At the DFT (r2SCAN) level, ordered Mg0.75Cd0.25O in Pmmm, orthorhombic (+0.75% uniaxial strain along [100]) shows a volume of 10 Å³ per atom. At the DFT (r2SCAN) level, Al4 As3 Bi1 in P-43m, cubic shows a volume of 25 Å³ per atom. According to PET-MAD-S 1.6 (machine-learned potential), As4 Ga2 In5 P3 in R3m, rhombohedral (remark: without LO-TO splitting) has a top optical phonon of 336 cm⁻¹. According to optPBE-vdW, C2 Hg1 N2 S2 in C2/m, monoclinic (at 1 GPa) (remark: without LO-TO splitting) has a top optical phonon of 2102 cm⁻¹. Experimentally, C2 Hg1 N2 S2 (C2/m) at ambient pressure has a highest zone-centre phonon of 2112 cm⁻¹ (Raman spectroscopy). At the DFT (r2SCAN) level, As1 N2 P1 Ta4 in P-6m2, hexagonal shows a volume of 14 Å³ per atom. At the PBEsol0 level, Hf1 S3 Se7 Zr4 in P3m1, trigonal shows a theoretical band gap of 1.6 eV. At the MACE-MPA-0 (machine-learned potential) level, Mg1 Te4 V2 in C2/m, monoclinic shows an energy of formation of -0.5 eV per atom. According to DFT (r2SCAN), Ga1 In1 Li2 Se4 in I-4, tetragonal (at 8 GPa) has a lowest optical phonon at the zone centre (negative if imaginary) of 53.22 cm⁻¹, a mean electronic relative permittivity of 5.603, a long-wavelength refractive index (mean over directions) of 2.367 and a birefringence (extraordinary less ordinary index) of 0.044. According to vdW-DF3-opt2, Ca1 Ge1 La2 O1 in P4/mmm, tetragonal (on the lattice of CaLa2SnO) has a density of states within about 0.2 eV of the Fermi level of 0.863 states/eV per atom. At the DD-r²SCANH level, Ge3 S2 Sn2 Te3 in Cm, monoclinic (-1% uniaxial strain along [100]) shows a theoretical band gap of 0.8 eV. At the hybrid DFT (HSE06) level, Al3 Pd2 Y1 in P6/mmm, hexagonal (-1.5% biaxial strain in the (10-10) plane) shows a volume of 17 Å³ per atom. According to DFT (r2SCAN), Cl2 I4 Rb2 Sn1 in C2/m, monoclinic has a density of 4.060 g/cm³, a mean distance to the nearest neighbour of 2.853 Å, a lattice constant a of 13.37 Å, a lattice constant b of 8.172 Å, a lattice constant c of 8.258 Å and a β of the conventional cell of 128.1 °.